Calculations on BaCd2 (Fd-3m) with r2SCAN+rVV10 yield a mean atomic volume of 29.6 Å³ per atom.
Calculations on the strontium gallium silicide SrGaSi (P63/mmc) with isotropic Eliashberg theory in PBEsol yield a superconducting transition temperature from isotropic Eliashberg theory of 7.5 K.
Calculations on the thallium iron fluoride Tl3FeF6 (Fm-3m) with r2SCAN+U yield a formation enthalpy of -2.22 eV per atom.
Calculations on Li2BiAuSe3 (Cc) with r2SCAN+rVV10 yield a mass per unit volume of 6.71 g cm⁻³ and an atomization energy per atom of 3.25 eV per atom.
With r2SCAN+rVV10, we obtain for CsSnI2Cl (Pnma) a mass per unit volume of 4.65 g cm⁻³, a decomposition energy (negative if stable) of 22 meV/atom and an atomization energy per atom of 2.96 eV per atom.
Calculations on the calcium hafnium platinum arsenide CaHfPt2As2 (P63/mmc) with r2SCAN meta-GGA yield a mass per unit volume of 10.71 g cm⁻³, a decomposition energy (negative if stable) of 65 meV/atom, an atomization energy per atom of 5.36 eV per atom and a D(E_F) of 0.38 per eV per atom.
Calculations on Ni3HgN (Pm-3m) with PBEsol, quasi-harmonic to first order yield an orientationally averaged linear TEC α at T = 300 K (GGA-PBEsol) of 10.9 ppm/K, a mean linear CTE (300–1000 K, PBEsol) of 12.2 ppm/K and a PBEsol Grüneisen parameter γ at 300 K of 2.08.
Calculations on Cd2ZnTeO6 (I41/acd) with r2SCAN+rVV10 yield a mass per unit volume of 6.81 g cm⁻³, a decomposition energy (negative if stable) of 44 meV/atom and an atomization energy per atom of 3.78 eV per atom.
With r2SCAN, static, by perturbation theory, we obtain for Sr2SnSe3S (Ama2) a powder d_eff in the static limit of 16.51 pm/V and a static SHG coefficient d for parallel polarizations in the optimal direction of 24.93 pm/V.
With r2SCAN with independent particles and r2SCAN's gap, we obtain for Li2Cd3SiAs4 (C2) an ion-clamped dielectric constant within the independent-particle approximation (IPA) of 11.90 and a polarization-dependent absorption edge shift of 0.11 eV.
Calculations on Ba4Sb2ICl (R-3m) with r2SCAN+rVV10 yield a calculated Kane energy at the minimum direct band gap of 0.62 eV.
With r2SCAN+rVV10, we obtain for Ti6Cu2Ag intermetallic (I4/mmm) a formation enthalpy of -0.09 eV per atom.
Calculations on LuCuZnAl (F-43m) with r2SCAN meta-GGA yield a formation enthalpy of -0.38 eV per atom.
Calculations on the potassium barium phosphide KBaP (Pnma) with r2SCAN+rVV10 yield a formation enthalpy of -0.87 eV per atom.
With r2SCAN meta-GGA, we obtain for the yttrium zinc gallium oxide Y2ZnGa2O7 (P63mc) a formation enthalpy of -2.74 eV per atom.
Calculations on the lanthanum osmium platinum silicide LaOsPtSi2 (I-4m2) with r2SCAN+rVV10 yield a formation enthalpy of -0.94 eV per atom.
With r2SCAN meta-GGA, we obtain for CuTh5PO9 (P-3m1) a net magnetic moment μ of 0.00 μB/atom.
Calculations on RbPb4Bi3 intermetallic (R-3m) with r2SCAN meta-GGA yield a net magnetic moment μ of 0.00 μB/atom.
With r2SCAN meta-GGA, we obtain for TaSeS (R3m) a net magnetic moment μ of 0.00 μB/atom.
With r2SCAN meta-GGA, we obtain for La2Mg3Cd intermetallic (P63/mmc) a mean atomic volume of 27.3 Å³ per atom.
With DFT (PBE), we obtain for LiBaAuSb2 (P4/nmm) a formation enthalpy of -0.68 eV per atom.
With r2SCAN meta-GGA, we obtain for ZrIrSi (Pnma) a mass per unit volume of 10.75 g cm⁻³, a decomposition energy (negative if stable) of -117 meV/atom, an atomization energy per atom of 7.03 eV per atom and a D(E_F) of 0.56 per eV per atom.
Calculations on TlBiSe2 (P3m1) with r2SCAN with spin-orbit coupling yield a valence-band-edge Rashba constant calculated with r²SCAN of 1.56 eV Å and a r2SCAN VBM valley splitting of 0.000 meV.
Calculations on Sn2SCl2 (Pnma) with r2SCAN meta-GGA yield a formation enthalpy of -0.86 eV per atom.
With r2SCAN meta-GGA, we obtain for Co8Be3B6 (Cmmm) (no spin) a shear modulus of elasticity of 119 GPa and a Young's modulus of elasticity of 309 GPa.
With r2SCAN+rVV10, we obtain for the lead copper scandium sulfide PbCuScS3 (Cmcm) a formation enthalpy of -1.24 eV per atom.
With r2SCAN+rVV10, we obtain for barium titanium trisulfide (P63mc) a formation enthalpy of -1.97 eV per atom.
With a learned potential, quasi-harmonic to first order, on a structure that the potential relaxed and DFT didn't, we obtain for Mo3Te2Br2 (R3) an α_L (directional avg., 300 K, ML potential) of 10.7 ppm/K, an average linear CTE (300–1000 K, MLIP) of 11.1 ppm/K, a Grüneisen γ (300 K, ML potential) of 0.76, an α_V K_T (300 K, ML potential) of 1.20 MPa/K, a MLIP-predicted coefficient of thermal expansion α_a at 300 K of 11.0 ppm/K and a linear thermal expansivity parallel to b at T = 300 K (machine-learned force field) of 11.0 ppm/K.
With an independent-particle absorption spectrum (r2SCAN+rVV10, shifted to HSE06's gap), we obtain for Si2P4O3F2 (P21) a birefringence Δn at 589 nm of 0.555, an index of refraction n for 589 nm light of 2.24 and a calculated energy of the absorption threshold above the fundamental gap of 0.00 eV.
With r2SCAN+rVV10, we obtain for Rb2ZrSF4 (Immm) a mass per unit volume of 3.66 g cm⁻³, a decomposition energy (negative if stable) of 47 meV/atom and an atomization energy per atom of 4.98 eV per atom.
Calculations on GeH3Cl (Cmc21) with r2SCAN+D4 yield a mass per unit volume of 2.29 g cm⁻³ and a decomposition energy (negative if stable) of 43 meV/atom.
Calculations on PdTe2 (P-3m1) with r2SCAN+rVV10 yield a mean atomic volume of 24.5 Å³ per atom. As measured, PdTe2 (P-3m1) has a volume of 23.90 Å³/atom (113 K, diffraction).